When Ag₂NbZr₃ in P4/mmm (fixed Zr₃NbPd₂ cell) is calculated with HSE06, the theoretical energy band gap is 0.00 eV. When ordered Mg₀.₇₅Hg₀.₂₅O in R3̄m is calculated with HSE06, the theoretical energy band gap is 2.41 eV. When t-ZrO₂ is calculated with HSE06, the theoretical energy band gap is 5.69 eV. Experiment gives it a band gap of 5.8 eV (tetragonal). When ordered Mg₀.₇₅Zn₀.₂₅O in Pmmm (under uniaxial strain of -1% in the [010] direction) is calculated with r²SCAN, the theoretical energy band gap is 3.74 eV. We ran rVV10 on ordered SnSSe₀.₅Te₀.₅ in P3m1 and found that its theoretical energy band gap is 0.00 eV. When CdAt₂ in R3̄m (external pressure of 1.5 GPa) is calculated with LDA, the theoretical energy band gap is 1.03 eV. When Zr2TaNb5S12 in P1 is calculated with HSE06, the theoretical energy band gap is 1.06 eV. We ran TPSS on CuNi₂Nb in P4/mmm and found that its theoretical energy band gap is 0.00 eV. We ran GGA-PBEsol on Ru₁₀TiTa in Imm2 and found that its theoretical energy band gap is 0.00 eV. When NaGeCl₃ in R3c (biaxially strained by +2.25% in the (0001) plane, cell otherwise fixed) is calculated with LDA, the theoretical energy band gap is 3.88 eV. When RhCoTa in C2/m ((001)-plane biaxial strain: -0.5%) is calculated with BEEF-vdW, the theoretical energy band gap is 0.00 eV. When ordered PbSe₀.₂₅Te₀.₇₅ in P4/mmm is calculated with r²SCAN, the theoretical energy band gap is 0.65 eV. When wolframite-type NbScO₄ in P2/c is calculated with r²SCAN+D3(BJ), the theoretical energy band gap is 4.01 eV. When it is measured, the band gap is 4.8 eV (monoclinic wolframite-type, powder, UV-vis diffuse reflectance). When Zn₃Cd₃S₂Te₄ in Cm (biaxially strained by +1.5% in the (001) plane, cell otherwise fixed) is calculated with HSE06, the theoretical energy band gap is 1.03 eV. We ran optB88-vdW on ordered Ge₀.₃Si₀.₇ in Imm2 and found that its theoretical energy band gap is 0.51 eV. As measured, Ge0.3Si0.7 (alloy, amorphous) has an optical gap of 1.55 eV (film, hydrogenated (a-Si1-xGex:H), glow discharge). We ran GGA-PBEsol on Ca₃S₂BrCl in Cm and found that its theoretical energy band gap is 2.96 eV. We ran optB88-vdW on Ba4B2O6BrCl in P3m1 and found that its theoretical energy band gap is 3.30 eV. We ran HSE12 on Bi₂HgInP₂ in Pm (fixed InHgBi₂As₂ cell) and found that its theoretical energy band gap is 0.00 eV. When ordered ZnS₀.₅Se₀.₅ in R3m ((0001)-plane biaxial strain: +2%) is calculated with GGA-PBEsol, the theoretical energy band gap is 1.38 eV. We ran HSE06+D3(BJ) on Bi3SbSeTe5 in Cm and found that its theoretical energy band gap is 0.59 eV. We ran HSE06 on GaInZn₃S₆ in R3m (remark: doubtful: the cells may differ in a second way, such as a distortion that only some of them made, so their differences needn't come from the stated change) and found that its theoretical energy band gap is 0.56 eV. In experiments on GaInZn3S6 (phase not stated), the band gap is 3.26 eV. When Ga₃CuAs₂Te₂ in P4̄m2 ((110)-plane biaxial strain: -0.5%) is calculated with GW (G0W0 from r²SCAN), the theoretical energy band gap is 0.73 eV. We ran GW (G0W0 from PBE) on SnKP in R3m and found that its theoretical energy band gap is 1.45 eV. We ran HISS on VMgO₃ in Cmcm (under uniaxial strain of -3% in the [001] direction, other dimensions fixed) and found that its theoretical energy band gap is 5.56 eV. We ran HSE06 on rocksalt ZrC and found that its theoretical energy band gap is 0.00 eV. When InLiRbCsH₆ in P3m1 is calculated with LDA, the theoretical energy band gap is 1.21 eV. When TiHf₂Te₆ in R3̄ is calculated with LDA, the theoretical energy band gap is 0.00 eV. When Ca4AsSbO in I4mm is calculated with GW (G0W0 from PBE), the theoretical energy band gap is 2.25 eV. When Ag₂Ni in I4/mmm is calculated with BEEF-vdW, the theoretical energy band gap is 0.00 eV. When HgCd3Se2Te2 in Amm2 (on the lattice of PbCd3Se2Te2) is calculated with HSE06, the theoretical energy band gap is 0.76 eV. When CsK2RbAu2P2 in Pm is calculated with GGA-PBEsol, the theoretical energy band gap is 0.89 eV. We ran HSE06 on Nb in Fddd and found that its theoretical energy band gap is 0.00 eV. Experimentally, Nb (Im-3m) has a band gap of 0 eV (a metal, no gap).